DFT results

In5As3Se3 [Cm] was studied in r²SCAN+rVV10, where its bulk modulus equals 40 GPa. Within DFT-HSE06, Rb3SrNb4(PO4)8 [C2/m] (remark: the magnetic order is undecided) is found to have a magnetic moment of 0.02 μB/atom. Within r²SCAN, against HSE06's band edges, interstitial H in Li3PaSe4 [P2/c] is found to have a defect's donor level, below the conduction-band bottom of 0.87 eV, a defect's deepest level, from the nearer band edge of 0.87 eV, a defect's acceptor level, above the valence-band top of 1.38 eV and a formation energy of interstitial H⁺ at the valence-band top of 0.15 eV. Within DFT-PBEsol, Hf4CoAg [F-43m] is found to have a magnetic moment of 0.00 μB/atom. Ti3Sn7O20 [Cmmm] was studied in DFT-HSE06, where its volume equals 11.5 Å³/atom. Within HSE06+D3, CsYZnTe3 [Cmcm] is found to have a magnetic moment of 0.00 μB/atom. Within an optimally tuned hybrid (PBE-based), CuGaTeSe [I212121] is found to have a tuned share of exact exchange at short range of 26.8 % and a spread of the Wannier function that it's tuned on of 0.77 Å². Within DFT-r2SCAN, the (10-11) surface of hexagonal GeSb4Te7 [P-3m1] is found to have a surface energy of 0.25 J/m2. Within r²SCAN, against HSE06's band edges, the magnesium interstitial in Y3IrO6 [R-3] is found to have a defect's donor level, below the conduction-band bottom of 3.15 eV and a defect's acceptor level, above the valence-band top of 2.04 eV. Within r²SCAN+rVV10, CaCdBi2 [P4/nmm] is found to have a magnetic moment of 0.00 μB/atom. CuPtAsS2(130) surface [Cmc21] was studied in the study of adsorption in HSE06+D4 (starting from r²SCAN's structures), where its adsorption energy of S by HSE06+D4 equals -0.38 eV. polyethylene (CH2) [Pnma] was studied in DFT-HSE06, where its calculated least direct gap equals 7.96 eV. corundum-type Mg4Nb2O9 was studied in DFT-HSE06, where its formation energy equals -2.77 eV/atom. When it is measured, the formation enthalpy is -4424 kJ/mol, or -3.057 eV/atom (powder, DSC heat of reaction of MgO with Nb2O5). Within r²SCAN+rVV10, Sc5O7 [C2/m] is found to have a density of 3.82 g/cm³, an energy above competing phases of 68 meV/atom, a cohesive energy of 7.16 eV/atom and a states at Fermi level of 0.14 per eV per atom. Within optB86b-vdW, Cu6ZnGe [P-6m2] is found to have a density of 8.74 g/cm³, an energy above competing phases of 3 meV/atom and a states at Fermi level of 0.31 per eV per atom. Within DFT-r2SCAN, Mg3Nb2O8 [C2/c] is found to have a formation energy of -3.01 eV/atom. Within derived from HSE06, and from the study of doping limits (r²SCAN, against HSE06's band edges), PtIn6Ge2O9 [Fm-3m] is found to have a span between the two doping limits of 1.84 eV. Ag2Al2TeSe3 [C2] was studied in HSEsol, where its formation energy equals -0.67 eV/atom. Within DFT-r2SCAN, ScCo [Pm-3m] is found to have a formation energy of -0.30 eV/atom. Within r²SCAN+rVV10, NaLiTe [Pnma] is found to have a magnetic moment of 0.00 μB/atom. LaSiTe3 [R-3] was studied in r²SCAN+rVV10, where its formation energy equals -0.92 eV/atom. Within HSE06+D3, AgHg2GaSe4 [I-42m] is found to have a calculated least direct gap of 0.65 eV, a calculated band gap with spin-orbit coupling of 0.56 eV, a density of 7.14 g/cm³ and an energy above competing phases of 3 meV/atom. Within the study of a defect in HSE06 (with r²SCAN's lattice and size correction), substitutional tellurium on the tin site in Ba4Sn3O10 [Cmce] is found to have a defect's donor level by HSE06, below the conduction-band bottom of 1.89 eV and a defect's deepest level by HSE06, from the nearer band edge of 1.89 eV. NaPrTe2 [Fd-3m] was studied in r²SCAN+rVV10, where its shear modulus equals 20 GPa and its Young's modulus equals 50 GPa.